DFT results

Compound  Space group  Case  Method  Result  lab value
LaH₂F  P6/mmm  -0.8% strain applied along the [112̄0] axis  SevenNet-0 (machine-learned potential)  energy relative to the unstrained cell 0.332 meV/atom; uniaxial stress, positive in tension -0.746 GPa  -
ZnGeO₃  C2/c  +2.4% strain applied along the [001] axis  DFT (PBE)  mean electron effective mass 0.29 m_e  -
MoS₂  -  2D slab  DFT (PBE)  electron affinity 4.32 eV  -
VHfN₂  P4/mmm  -  MACE-MPA-0 (machine-learned potential)  volume 10.5 Å³/atom  -
Fe9CoPtPd  Pm  -0.8% uniaxial strain along [001]  DFT (PBEsol)  lattice constant a 5.008 Å; lattice constant b 4.044 Å; lattice constant c 7.087 Å; density 9.987 g/cm³; mean distance to the nearest neighbour 2.453 Å; shortest distance from Pd to its first shell of neighbours 2.470 Å  -
Ga₃In₄PAs₆  R3m  -  PET-OMat-S (machine-learned potential)  volume 26.7 Å³/atom  -
hexagonal GaN  -  under biaxial strain of -3% in the (112̄0) plane  PBE+D3(BJ)  volume 11.1 Å³/atom  unstrained GaN (P63mc): volume = 11.52 Å³/atom (diffraction)
MnSiSb₂  P3m1  under biaxial strain of +1.5% in the (0001) plane  DFT-LDA  volume 25.8 Å³/atom  -